{"compound": "AgGeAsO5", "space_group": "C2/c", "method": "DD-RSH-CAM", "theoretical largest energy gap near the Fermi level [eV]": 4.077, "theoretical gap between the highest occupied and lowest unoccupied levels [eV]": 4.077}
{"compound": "InGa2Al2N5", "space_group": "I4mm", "method": "hybrid DFT (HSE06)", "theoretical largest energy gap near the Fermi level [eV]": 1.548, "theoretical gap between the highest occupied and lowest unoccupied levels [eV]": 1.548}
{"compound": "Ga4Al2PAs5", "space_group": "Pm", "method": "DD-PBE0", "theoretical largest energy gap near the Fermi level [eV]": 1.631, "theoretical gap between the highest occupied and lowest unoccupied levels [eV]": 1.631}
{"compound": "Ba2MgAs2", "space_group": "Ibam", "method": "HISS", "theoretical largest energy gap near the Fermi level [eV]": 1.476, "theoretical gap between the highest occupied and lowest unoccupied levels [eV]": 1.476}
{"compound": "Ge4Si", "space_group": "Cm", "system": "substitutional Sn on the Si site (Sn_Si) (site 2 of 2), 1 in 6", "lab value": "undoped Ge0.8Si0.2 (diamond, random alloy, Fd-3m): band gap = 0.85 eV (300 K)", "method": "DFT (r2SCAN)", "theoretical largest energy gap near the Fermi level [eV]": 0.592, "theoretical gap between the highest occupied and lowest unoccupied levels [eV]": 0.592}
{"compound": "InSb", "space_group": "P3m1", "system": "Sc substituting for In, 1 in 18", "lab value": "undoped InSb (zincblende, F-43m): band gap = 0.17 eV (300 K)", "method": "hybrid DFT (HSE06)", "theoretical largest energy gap near the Fermi level [eV]": 0.629, "theoretical gap between the highest occupied and lowest unoccupied levels [eV]": 0.629}
{"compound": "KYIn2Cl6", "space_group": "R3", "system": "neutral Cl vacancy (V_Cl) (site 1 of 2), 30-atom cell", "method": "hybrid DFT (HSE06)", "theoretical largest energy gap near the Fermi level [eV]": 2.535, "theoretical gap between the highest occupied and lowest unoccupied levels [eV]": 1.022, "net spin magnetic moment per cell [μB]": 1, "largest local magnetic moment (spin contribution) [μB]": 0.121}
{"compound": "TlCrC2O6", "space_group": "R-3", "system": "neutral O vacancy (V_O), 30-atom cell", "method": "hybrid DFT (HSE06)", "theoretical largest energy gap near the Fermi level [eV]": 3.659, "theoretical gap between the highest occupied and lowest unoccupied levels [eV]": 3.659, "net spin magnetic moment per cell [μB]": 9, "largest local magnetic moment (spin contribution) [μB]": 2.688}
{"compound": "Lu2Te3", "space_group": "Fddd", "method": "hybrid DFT (HSE06)", "theoretical largest energy gap near the Fermi level [eV]": 1.234, "theoretical gap between the highest occupied and lowest unoccupied levels [eV]": 1.234}
{"compound": "Ca2CrTaO6", "space_group": "C2/m", "system": "neutral Cr antisite on the Ca site (Cr_Ca), 40-atom cell", "method": "r2SCAN+rVV10", "remark": "not the ground state", "theoretical largest energy gap near the Fermi level [eV]": 1.398, "theoretical gap between the highest occupied and lowest unoccupied levels [eV]": 1.398}
{"compound": "PbFe2HfO6", "space_group": "Amm2", "method": "TPSSh", "remark": "not the ground state", "theoretical largest energy gap near the Fermi level [eV]": 1.440, "theoretical gap between the highest occupied and lowest unoccupied levels [eV]": 1.440, "largest local magnetic moment (spin contribution) [μB]": 4.028}
{"compound": "LiHAlPO5", "space_group": "P-1", "system": "substitutional Ge on the P site (Ge_P), 1 in 4", "method": "DD-RSH-CAM", "remark": "doubtful", "theoretical largest energy gap near the Fermi level [eV]": 5.951}